Simulation summary

rev-vdW-DF2 predicts that Cr5Ge3 (space group I4/mcm, #140) (remark: in its own antiferromagnetic order) has a net moment of 0.00 μB per atom.
AM05 predicts that β-Ti3Au (space group Pm-3n) has a spin moment of Ti of 0.00 μB.
revPBE+D3 predicts that B2 IrLu (space group Pm-3m, #221) has a net moment of 0.00 μB per atom.
Experimentally, GeP (C2/m) has a = 15.14, b = 3.638, c = 9.19 Å (on the paper's own axes). rev-vdW-DF2 gives monoclinic GeP a lattice constant a of 15.070 Å, a lattice constant b of 3.678 Å, a lattice constant c of 9.193 Å and a cell angle β of 99.91 degrees.
In experiments on Cs3Sb2Br9 (P-3m1), a = 7.902, c = 9.712 Å (layered vacancy-ordered perovskite, 300 K, powder XRD). vdW-DF-cx predicts that Cs3Sb2Br9 (space group P-3m1, #164) has a lattice constant a of 7.845 Å and a lattice constant c of 9.678 Å.
In the lab, Cr2NiO4 (Fd-3m) shows a formation enthalpy of -1375.7 kJ/mol (cubic, 298 K). BLYP gives Cr2NiO4 (space group Fd-3m, #227) an energy of formation of -1.75 eV per atom.
r2SCAN0 gives TaCl3 (space group C2/m, #12) a calculated band gap of 2.31 eV.
When WMgO4 (P2/c) is measured, the band gap is 4.06 eV (wolframite, direct, optical absorption). QSGW with the vertex gives wolframite-type WMgO4 (space group P2/c, #13) (r2SCAN-optimized structure) a calculated least direct gap of 6.10 eV.
In experiments on CaO (Fm-3m), the highest zone-centre phonon is 295 cm⁻¹ (infrared dielectric response). r2SCAN+D4 gives rock-salt CaO (space group Fm-3m) (remark: without LO-TO splitting) a top optical phonon of 288 cm⁻¹.
When Ni5Zr (F-43m) is measured, a = 6.72 Å. r2SCAN+rVV10 predicts that AuBe5-type Ni5Zr has a lattice constant a of 6.625 Å.
In the lab, CoSi (P213) shows a C44 of 115.9 GPa (single crystal, 300 K). B3LYP predicts that B20 CoSi (space group P213, #198) has an elastic constant C33 of 321 GPa, an elastic constant C44 of 121 GPa and an elastic constant C66 of 121 GPa.
Measurements on Bi2Te3 (R-3m) find a band gap of 0.15 eV (rhombohedral tetradymite, spectroscopy). HSE06 gives α-Bi2Te3 a calculated band gap of 1.14 eV.
Experimentally, Pt2Tm (Fd-3m) has a volume of 17.97 Å³/atom (diffraction). r2SCAN+rVV10 predicts that C15 Pt2Tm has a volume of 18.0 Å³ per atom.
As measured, Be (P63/mmc) has a shear modulus of 145 GPa (polycrystal, high-purity block, ultrasonic), a Young's modulus of 300 GPa (hcp, 293 K), a Poisson's ratio of 0.05 (isotropic), a C11 of 288.8 GPa (hexagonal, single crystal), a C12 of 26.7 GPa (hcp, single crystal, 298 K) and a C13 of 14 GPa (single crystal, 298 K, adiabatic). PBEsol predicts that Be (space group P63/mmc, #194) has an isotropic shear modulus of 160 GPa, an isotropic Young's modulus of 337 GPa, an isotropic Poisson's ratio of 0.0497, an elastic constant C11 of 320 GPa, an elastic constant C12 of 29.1 GPa and an elastic constant C13 of 9.6 GPa.
In the lab, HfC (Fm-3m) shows a bulk modulus of 242 GPa (room-temperature experiment of Brown et al. 1966). RPBE gives rock-salt HfC (space group Fm-3m, #225) a bulk modulus of 225 GPa.
r2SCAN predicts that VNa3B6O13 (space group P212121, #19) has a cohesive energy of 6.08 eV per atom.
OFR2 predicts that LuAu2 (space group I4/mmm) has an energy of formation of -0.89 eV per atom.
RPBE predicts that In2Na2SiS6 (space group Cc, #9) has a lattice constant a of 12.352 Å, a lattice constant b of 8.176 Å, a lattice constant c of 12.676 Å and a cell angle β of 107.62 degrees.
r2SCAN+D3 gives Bi4O9B2 (space group P21/c, #14) a lattice constant a of 11.099 Å, a lattice constant b of 6.585 Å, a lattice constant c of 11.044 Å and a cell angle β of 90.96 degrees.
As measured, Fe5Y3O12 (Ia-3d) has a C44 of 76.4 GPa (garnet, single crystal, 298 K, adiabatic). r2SCAN+U predicts that Fe5Y3O12 garnet has an elastic constant C33 of 269 GPa, an elastic constant C44 of 75.6 GPa and an elastic constant C66 of 75.6 GPa.
Measurements on FeCO3 (R-3c) find a = 4.689, c = 15.373 Å (siderite, calcite type). revPBE gives siderite (FeCO3) a lattice constant a of 4.762 Å and a lattice constant c of 15.821 Å.
PBE+U gives FeHoO3 (space group Pnma, #62) a static permittivity of 29.0.
vdW-DF3-opt2 gives Co2Sr2O5 (space group Ima2, #46) a net moment of 0.13 μB per atom.
Measurements on KBH4 (P42/nmc) find a = 4.684, c = 6.571 Å (diffraction). BLYP gives β-KBH4 a lattice constant a of 4.828 Å and a lattice constant c of 6.765 Å.